{"formula": "Rh3Fe13", "sg": "P4/mmm", "case": "(102) surface", "xc": "DFT-r2SCAN", "surface energy per unit area [J/m2]": 2.55}
{"formula": "InZn2SbO6", "sg": "R3", "case": "(2-1-16) surface", "xc": "DFT-r2SCAN", "remark": "may be polar", "surface energy per unit area [J/m2]": 1.47}
{"formula": "Ir3Si", "sg": "I4/mcm", "case": "(001) surface", "xc": "DFT-PBEsol", "surface energy per unit area [J/m2]": 2.94}
{"formula": "In2PbO5", "sg": "Cmcm", "xc": "Boltzmann equation in r²SCAN", "Wigner coherence term as a fraction of the total lattice thermal conductivity at room temperature (r2SCAN, Boltzmann transport) [%]": 9.11, "ratio of maximum to minimum directional lattice thermal conductivity at room temperature from the Boltzmann transport equation with the r2SCAN functional": 1.39, "average phonon broadening relative to mode frequency at room temperature from the BTE with the r2SCAN functional [%]": 4.32, "average κ_L at room temperature (BTE, r2SCAN) [W/(m·K)]": 3.95}
{"formula": "CrGaO3", "sg": "R-3", "case": "element: Ga", "xc": "harmonic phonons (r²SCAN+U, with PBEsol+U's Born charges)", "1D u_rms(Ga) at 0 K (r2SCAN+U) [Å]": 0.0351, "1D u_rms(Ga) at 298 K (r2SCAN+U) [Å]": 0.058}
{"formula": "Ti4N5", "sg": "I4/m", "xc": "r²SCAN+rVV10", "formation enthalpy [eV/atom]": -1.81}
{"formula": "W5Ta7", "sg": "Cmmm", "xc": "DFT-r2SCAN", "formation enthalpy [eV/atom]": -0.07}
{"formula": "Mg3GaN", "sg": "Pm-3m", "xc": "DFT-r2SCAN", "formation enthalpy [eV/atom]": -0.45}
{"formula": "SnZrTe", "sg": "P4/nmm", "case": "(001) surface", "xc": "DFT-r2SCAN", "work function φ [eV]": 4.71}
{"formula": "Pd", "sg": "Fm-3m", "case": "(100) surface", "xc": "DFT-PBEsol", "work function φ [eV]": 5.23, "experiment": "work function = 5.48 eV ((100) face, from a review of measurements)"}
{"formula": "LiGe3SbSe5", "sg": "R3m", "xc": "TASK", "theoretical energy difference ΔE_g between the smallest direct and fundamental band gaps in TASK [eV]": 0.04}
{"formula": "NaLuO2", "sg": "R-3m", "case": "gap: own, wavelength: 589, thickness: 500", "xc": "r²SCAN with independent particles and r²SCANh's gap, where absorption reaches 1 per μm", "photon energy at which the absorption coefficient reaches 1 μm⁻¹ [eV]": 5.42}
{"formula": "Ag2MgSnTe4", "sg": "I-42m", "xc": "DFT-r2SCAN", "incompressibility [GPa]": 40}
{"formula": "G-phase Co16Hf6Ge7", "xc": "DFT-r2SCAN", "theoretical density [g/cc]": 11.02, "decomposition energy ΔE_d (compound minus competing phases) [meV atom⁻¹]": 23, "cohesive energy [eV/atom]": 5.25, "electronic density of states at the Fermi level N(E_F) [per eV per atom]": 0.38}
{"formula": "SnPtO4", "sg": "P2/m", "case": "temperature: 300, mass of: Sn, mass: 195.1", "xc": "Boltzmann equation in r²SCAN, with Sn's mass set to 195.1", "coherence fraction κ_C/(κ_P + κ_C) at room temperature from r2SCAN BTE calculations with one element's mass modified [%]": 0.70, "four-phonon contribution to the total scattering rate of heat-carrying phonons at room temperature with one element's mass modified (BTE, r2SCAN) [%]": 14.7, "phonon MFP at 50% κ_L accumulation at room temperature from the r2SCAN BTE with the atomic mass of one element modified [nm]": 68.3, "BTE-calculated LTC along the a axis at room temperature using r2SCAN with one element assigned a different mass [W/(m·K)]": 19.80, "phonon thermal conductivity along the b axis at room temperature from r²SCAN Boltzmann transport calculations with the mass of one atomic species modified [W/(m·K)]": 37.14, "c-axis lattice thermal conductivity at room temperature from the Boltzmann transport equation in r2SCAN with the atomic mass of one element altered [W/(m·K)]": 21.91}
{"formula": "α-Si3N4", "sg": "P31c", "case": "(10-10) surface", "xc": "r²SCAN+rVV10", "remark": "may be polar", "surface energy per unit area [J/m2]": 3.06, "experiment": "Si3N4 (phase not stated): mean surface energy = 1.8 J/m² (clean powder)"}